## YAB (YAl₃(BO₃)₄) in R32, rhombohedral
r2SCAN+D3 results
calculated band gap E_g: 6.12 eV
measured: optical gap = 7.29 eV (vacuum-ultraviolet transmission cutoff)

## Ca2 Ge1 in Pnma, orthorhombic
MS2 results
unit-cell parameter a: 7.633 Å
lattice parameter b: 4.833 Å
c: 9.003 Å
measured: a = 7.734, b = 4.834, c = 9.069 Å (diffraction, on the paper's own axes)

## NaCl-type YSb
vdW-DF2 results
unit-cell parameter a: 6.359 Å
measured: a = 6.165 Å (NaCl type)

## B2 C1 Lu1 Ni2 in I4/mmm, tetragonal
HSEsol results
formation enthalpy: -0.52 eV atom⁻¹